How well do first-principles methods describe Tl6SI4 (P4/mnc)?

Lattice constant c
- calculated, optB88-vdW: 9.711 Å
- calculated, PBE0: 9.942 Å
- calculated, hybrid DFT (HSE06): 9.932 Å
- calculated, r2SCAN+D3: 9.682 Å
- calculated, r2SCAN0: 9.861 Å
- calculated, DFT (PBE): 9.949 Å
- calculated, rev-vdW-DF2: 9.674 Å
- calculated, revPBE+D3: 9.654 Å
- calculated, OFR2: 9.612 Å
- calculated, MS2: 9.68 Å
- calculated, r2SCANh: 9.859 Å
- calculated, DFT-LDA: 9.366 Å
- calculated, DFT (PBEsol): 9.561 Å
- calculated, DFT (r2SCAN): 9.801 Å
- expt.: 9.588 Å (293 K, diffraction)

Volume
- calculated, optB88-vdW: 37.85 Å³/atom
- calculated, DFT-LDA: 33.18 Å³/atom
- calculated, OFR2: 36.27 Å³/atom
- calculated, r2SCAN0: 39.03 Å³/atom
- calculated, vdW-DF2: 43.48 Å³/atom
- calculated, r2SCAN+D4: 39.11 Å³/atom
- calculated, DFT (r2SCAN): 38.8 Å³/atom
- calculated, DFT (PBEsol): 35.62 Å³/atom
- calculated, r2SCAN-L: 39.35 Å³/atom
- calculated, PBE0: 40.44 Å³/atom
- calculated, HSE06+D3: 35.11 Å³/atom
- calculated, hybrid DFT (HSE06): 40.5 Å³/atom
- calculated, DFT (PBE): 41.36 Å³/atom
- calculated, rev-vdW-DF2: 37.23 Å³/atom
- expt.: 36.69 Å³/atom (293 K, diffraction)